Simulation summary

At the HSE06+BSE level, orthorhombic Be1 Cl3 Rb1 [Cmc21] shows a refractive index at λ = 589 nm from the Bethe–Salpeter equation of 1.754. At the r²SCAN level, rhombohedral Al2 Ga1 In1 N4 [R-3m] (remark: without LO-TO splitting) shows an ω_max(Γ) of 749 cm^-1. According to BLYP, Nb (+1.5% axial strain along [001] at fixed cross-section) has a product of resistivity and electron mean free path in the ab plane of 4.027 10⁻¹⁶ Ω m², a product of resistivity and electron mean free path along the c direction of 4.064 10⁻¹⁶ Ω m², an energy difference ΔE with respect to the unstrained lattice of 2.110 meV/atom and a σ (uniaxial, tension positive) of 3.117 GPa. According to SevenNet-0 (machine-learned potential), triclinic Ag1 Li1 Pb1 S2 Se2 Sn1 [P1] has an isotropic shear modulus μ (Hill approximation) of 7.97 GPa, a polycrystalline Young's modulus (Hill) of 21.00 GPa, a frequency of the highest optical mode at Γ in the computed cell of 303.1 cm^-1, a ΔH_mix relative to Li2PbSnS2Se2 (C2) and Ag2PbSnS2Se2 (C2) of 1.777 meV/atom, a Voigt-Reuss-Hill Poisson ratio ν_VRH of 0.317 and a v_L (polycrystal) of 2.393 km/s. According to GGA-PBEsol, tetragonal Ir3 Ti5 [P4/mmm] has a DOS within ~0.2 eV of E_F of 0.675 states/eV per atom, an isotropic shear modulus μ (Hill approximation) of 65.32 GPa, a polycrystalline Young's modulus (Hill) of 177.2 GPa, a stiffness matrix element C11 of 239.8 GPa, a stiffness matrix element C12 of 200.8 GPa and a stiffness matrix element C13 of 175.9 GPa. At the GW (G0W0 from r²SCAN) level, rhombohedral Cd1 Pb1 Se2 [R-3m] (-1% uniaxial strain parallel to [0001]) shows a computed direct band gap of 1.311 eV. According to r²SCAN, CsZnBiF6 [P312] (-1.5% biaxial strain in the (10-10) plane, other dimensions held) has an energy difference ΔE with respect to the unstrained lattice of 1.710 meV/atom and a mean in-plane normal stress in the tension-positive convention of -0.903 GPa. At the GGA-PBEsol level, monoclinic Lu1 O4 Sr1 [Cm] (remark: doubtful) shows an a-axis length of 6.744 Å. According to r²SCAN, orthorhombic Ag5 Pt1 [Cmmm] has a DOS within ~0.2 eV of E_F of 0.250 states/eV per atom. According to N12, tetragonal C2 Cr2 Sr1 [I4/mmm] has a lowest Γ-point phonon frequency excluding acoustic modes (imaginary reported as negative) of 100.7 cm^-1. At the PET-OMat-S (machine-learned potential) level, trigonal Al2 Ni1 Pt3 Y2 [P3m1] shows an isotropic shear modulus μ (Hill approximation) of 45.46 GPa, a polycrystalline Young's modulus (Hill) of 120.3 GPa, a stiffness matrix element C11 of 190.7 GPa, a stiffness matrix element C12 of 104.1 GPa, a stiffness matrix element C13 of 70.64 GPa and a stiffness matrix element C33 of 160.4 GPa. At the HSE level, tetragonal Ca1 S2 [I4/mcm] shows a computed direct band gap of 3.033 eV. According to GGA-PBEsol, HfNb2C3 [P-3m1] has a lowest Γ-point phonon frequency excluding acoustic modes (imaginary reported as negative) of 129.4 cm^-1, a 300 K lattice-scattering resistivity in the basal plane of 21.43 μΩ·cm, a ρ_c (phonon-limited, 300 K) of 22.28 μΩ·cm, an electron-phonon coupling strength λ of 0.579 and a 300 K electron mean free path of 5.508 nm. According to HSE, monoclinic WO3 [P21/c] (+1% uniaxial strain along [010]) (remark: doubtful: the cells may differ in a second way, such as a distortion that only some of them made, so their differences needn't come from the stated change) has a lowest Γ-point phonon frequency excluding acoustic modes (imaginary reported as negative) of 27.29 cm^-1. According to r²SCAN, orthorhombic C2 Ca3 Se1 Si1 [Cmmm] has a ρ of 2.362 g/cm3, an average nearest-neighbor distance of 2.198 Å, an a-axis length of 5.445 Å, a lattice parameter b of 11.88 Å, a lattice parameter c of 5.465 Å and an average nearest-neighbor distance for carbon atoms of 1.709 Å. At the r²SCAN level, tetragonal Ag2 In1 S4 Sc1 [I-4] (applied [001]–[100] shear of +2.4%) shows an average nearest-neighbor distance of 2.481 Å, a shortest center-to-vertex distance in the In coordination polyhedron of 2.470 Å and a longest center-to-vertex distance in the In coordination polyhedron of 2.475 Å. At the GGA-PBEsol level, tetragonal Ag1 Cu1 Pd1 Sn1 [I-4m2] shows a Debye temperature derived from elastic moduli of 236.3 K. According to r²SCAN+D4, KAgCdS2 [P2/c] has a computed E_gap of 2.36 eV. In experiments on KAgCdS2 (alloy, P-3m1), the band gap is 1.92 eV (diffuse reflectance). At the HISS level, orthorhombic ordered In0.4Al0.6P [Imm2] shows a computed E_gap of 2.54 eV. According to HSE, tetragonal Br5 In2 K3 [I4/mmm] (applied [110]–[001] shear of +2.25%) (remark: without LO-TO splitting) has an ω_max(Γ) of 133 cm^-1. According to GGA-PBEsol, orthorhombic Ga2 Se3 [Pbcn] has a DOS within ~0.4 eV of E_F of 0.294 states/eV per atom. According to r²SCAN, tetragonal Ir3 Ru1 [I4/mmm] has a 300 K lattice-scattering resistivity in the basal plane of 5.771 μΩ·cm, a ρ_c (phonon-limited, 300 K) of 6.009 μΩ·cm, an electron-phonon coupling strength λ of 0.471 and a 300 K electron mean free path of 7.385 nm. At the GGA-PBEsol level, rhombohedral ordered Mg0.4Cd0.6Te [R3m] (-1% equibiaxial strain in (10-10)) shows an energy difference ΔE with respect to the unstrained lattice of 1.203 meV/atom and a mean in-plane normal stress in the tension-positive convention of -0.571 GPa. According to mBJ, rhombohedral La1 N1 O1 Sr1 [R3m] has a computed direct band gap of 2.694 eV.